| Crystal | Space group | Case | Method | Remark | Result | experiment |
|---|---|---|---|---|---|---|
| CoN2 | P-3m1 | on the lattice of CoO2 | rev-vdW-DF2 | - | lowest ω_opt(Γ) (< 0 if imaginary) -305.6 cm^-1 | - |
| GaTlTe2 | I4/mcm | - | DFT (PBEsol) | - | ρ 7.896 g/cm^3; average nearest-neighbor distance 3.028 Å; a-axis length 7.919 Å; c-axis lattice parameter 7.101 Å; average nearest-neighbor distance at the 4-coordinate Tl site 2.920 Å | a = 8.429 Å |
| CoRuMoTa | Pmmm | - | PET-OMat-S (machine-learned potential) | - | isotropic shear modulus μ (Hill approximation) 71.46 GPa; Young's modulus (Voigt–Reuss–Hill average) 195.0 GPa; Poisson's ratio (Voigt–Reuss–Hill average) 0.365; polycrystalline P-wave velocity 5.177 km/s; shear sound speed (polycrystalline) 2.390 km/s; Debye temperature (elastic) 328.7 K | - |
| Sn2CdAu | P-3m1 | (10-10) plane strained biaxially by -1.5% | PET-OMat-S (machine-learned potential) | - | strain energy 1.950 meV/atom; mean biaxial stress (tension positive) -0.837 GPa | - |
| ordered MoS1.5Se0.5 | - | 2D slab, +2.4% equibiaxial in-plane strain | HSE06@PBE | doubtful | VBM depth below vacuum 6.0 eV | - |
| B2Al5As5Sb2 | R3m | - | DFT-LDA | - | mean atomic volume 21 Å3/atom | - |
| Fe3Si | Pm-3m | - | DFT (PBEsol) | - | lowest ω_opt(Γ) (< 0 if imaginary) 213.7 cm^-1 | - |
| B6N5Sb | Cm | - | PBE+D3(BJ) | - | ρ 2.872 g/cm^3; average nearest-neighbor distance 1.519 Å; a-axis length 13.11 Å; b-axis lattice constant 2.547 Å; c-axis lattice parameter 9.984 Å; conventional unit-cell parameter β 117.1 ° | - |
| Nowotny–Juza ZnLiN | - | (110) plane strained biaxially by -0.8% | CHGNet 0.3.0 (machine-learned potential) | - | lowest ω_opt(Γ) (< 0 if imaginary) 252.9 cm^-1 | - |
| blue gold (In2Au) | - | - | optB88-vdW | - | D(E) averaged from about 0.2 eV below to about 0.2 eV above EF 0.350 states/eV per atom; mean Fermi velocity ⟨vF⟩ 11.55 10⁵ m/s; isotropic shear modulus μ (Hill approximation) 15.87 GPa; Young's modulus (Voigt–Reuss–Hill average) 43.25 GPa; elastic constant C11 72.97 GPa; elastic constant C12 42.40 GPa | - |
| Ti3Zr2Hf2N7 | R3m | - | DFT-LDA | - | a-axis length 3.095 Å; c-axis lattice parameter 52.78 Å; ρ 8.886 g/cm^3; average nearest-neighbor distance 2.170 Å; distance from zirconium to the closest atom in its first coordination shell 2.236 Å; longest Zr–neighbour distance in the first coordination sphere 2.240 Å | - |
| chalcopyrite ZnSiAs2 | - | (100) in-plane biaxial strain of -3%, no out-of-plane cell relaxation | DFT (PBEsol) | - | electron band mass 0.33 m₀ | - |
| AlB4N5 | R3m | (10-10) plane strained biaxially by +1% | GFN1-xTB (tight binding) | - | harmonic average of the effective mass of holes over crystal directions 2.749 m₀; strain energy 2.896 meV/atom; mean biaxial stress (tension positive) 6.578 GPa | - |
| alpha-PbO2-type SnO2 | Pbcn | - | vdW-DF | - | isotropic shear modulus μ (Hill approximation) 66.55 GPa; Young's modulus (Voigt–Reuss–Hill average) 172.3 GPa; energy relative to the rutile phase 7.24 meV/atom; Poisson's ratio (Voigt–Reuss–Hill average) 0.295; polycrystalline P-wave velocity 5.991 km/s | SnO2 (P42/mnm): shear modulus = 101 GPa (single crystal, Voigt-Reuss-Hill average of ultrasonic elastic constants), Young's modulus = 230 GPa (typical, dense ceramic), Poisson's ratio = 0.29 (298 K), longitudinal speed of sound = 6.91 km/s (polycrystal, ultrasonic) |
| BaSrGa8 | C2/m | - | PET-MAD-S 1.6 (machine-learned potential) | - | isotropic shear modulus μ (Hill approximation) 29.60 GPa; Young's modulus (Voigt–Reuss–Hill average) 74.05 GPa; Poisson's ratio (Voigt–Reuss–Hill average) 0.251; polycrystalline P-wave velocity 3.842 km/s; shear sound speed (polycrystalline) 2.216 km/s; Debye temperature (elastic) 263.1 K | - |
| Cu2Al2Se3Te | C2 | -0.8% uniaxial strain along [100] | DFT (PBE) | - | harmonic average of the effective mass of holes over crystal directions 0.302 m₀; strain energy 0.309 meV/atom; uniaxial stress (+ tensile, − compressive) -0.490 GPa | - |
| Rb4PCl | P-6m2 | - | DFT (PBEsol) | - | mean atomic volume 35 Å3/atom | - |
| Cd7SSe2Te4 | Cm | -0.8% biaxial strain in the (001) plane | DFT (PBE) | - | mean atomic volume 33 Å3/atom | - |
| YSc2In3N6 | P4mm | P4mm order with 0% unlike pairs | DFT (PBEsol) | - | a-axis length 3.288 Å; c-axis lattice parameter 13.82 Å; ρ 6.750 g/cm^3; average nearest-neighbor distance 2.245 Å | - |
| stannite SnZnAg2S4 | - | under +1.8% shear between [110] and [001] | DFT (PBE) | - | strain energy 0.609 meV/atom; σ_shear 0.459 GPa | - |
| HfSiO4 | Cmmm | at 3 GPa | DFT-LDA | - | mean atomic volume 10 Å3/atom | HfSiO4 (I41/amd) at ambient pressure: volume = 10.73 Å³/atom (diffraction) |
| HfSnSi2O8 | Pm | - | DFT (PBE) | - | heat of formation -2.4 eV/atom | - |
| Sb2Te3 | R-3m | - | r2SCAN+D3(BJ) | - | calculated minimum direct band gap 0.287 eV | - |
| RuNbLaKO6 | F-43m | +3% strain applied along the [111] axis | SevenNet-l3i5 (machine-learned potential) | - | mean atomic volume 13 Å3/atom | - |